DFT results

Compound & Symmetry & Case & Method & Result & experiment \\
\hline
trigonal ReSSe & P-3m1, #164 & biaxially strained by -2% in the (0001) plane & rev-vdW-DF2 & computed VBM–CBM gap 0.00 eV & unstrained ReSSe (alloy, P-1): optical gap 1.39 eV (exciton peak in optical absorption) \\
rock-salt NaI & - & - & rSCAN & V/N 33.8 Å³/atom & volume 33.90 Å³/atom (diffraction) \\
orthorhombic S & Pbam, #55 & under 4.5 GPa & DFT (PBEsol) & density of states N(E) averaged over approximately EF ± 0.2 eV 0.383 states/eV per atom; average vF 9.464 10⁵ m/s; enthalpy difference with respect to the P3221 structure 144.4 meV/atom & - \\
fergusonite YTaO₄ & C2/c, #15 & - & MS2 & computed VBM–CBM gap 4.24 eV & band gap 5.0 eV (transmittance) \\